According to LDA, tetragonal RhIrW2 in #123 has a formation enthalpy of -0.25 eV/atom. At the HSE06 level, B2 AlRu in #221 (-0.75% biaxial strain in the (110) plane) shows a mean atomic volume of 13.0 Å3/atom. When unstrained AlRu (Pm-3m) is measured, the volume is 13.39 Å³/atom (diffraction). According to r²SCAN, tetragonal Sn2YAl in #139 has a bulk resistivity at room temperature of 19.7 μΩ·cm. At the HSE06 level, tetragonal ZnMg3Se4 in #121 shows a formation enthalpy of -1.27 eV/atom. According to GGA-PBEsol, PdAu2In in I-4m2 has a formation enthalpy of -0.29 eV/atom. According to PET-OMat-S (machine-learned potential), LaPdSi in I41md (remark: without LO-TO splitting) has a maximum zone-center phonon frequency (no LO-TO splitting) of 294 cm^-1. According to r²SCAN, hexagonal Al4MgSr in #191 (on the lattice of SrMgGa4) has a bulk resistivity at room temperature of 14.6 μΩ·cm. According to GGA-PBEsol, Sc2TaRu3Si3 in Amm2 (remark: without LO-TO splitting) has a maximum zone-center phonon frequency (no LO-TO splitting) of 427 cm^-1. According to HSE06, tetragonal PbAg2BeTe4 in #121 has a formation enthalpy of -0.20 eV/atom. According to GGA-PBEsol, monoclinic KBrF2 in #12 has a Γ-point frequency of the computational cell's topmost phonon branch of 459.0 cm^-1. At the HSE06 level, orthorhombic AgKCsAs in #40 shows a polycrystalline transverse sound velocity of 1.230 km/s and a θD^el of 126.3 K. At the r²SCAN level, tetragonal B2PAs in #122 (remark: without LO-TO splitting) shows a maximum zone-center phonon frequency (no LO-TO splitting) of 790 cm^-1. At the LDA level, rhombohedral AuScO2 in #166 shows a hole effective mass (harmonic mean over directions) of 0.327 m_0. At the HSE06 level, orthorhombic SrBa2O3 in #71 shows a calculated bandgap of 3.56 eV. According to r²SCAN, cubic CdO2 in Pa-3 (-2.4% biaxial strain in the (110) plane) has a mean atomic volume of 12.3 Å3/atom. At the HSE06 level, cubic MgNiCoMn in #216 (remark: doubtful; without LO-TO splitting) shows a maximum zone-center phonon frequency (no LO-TO splitting) of 300 cm^-1.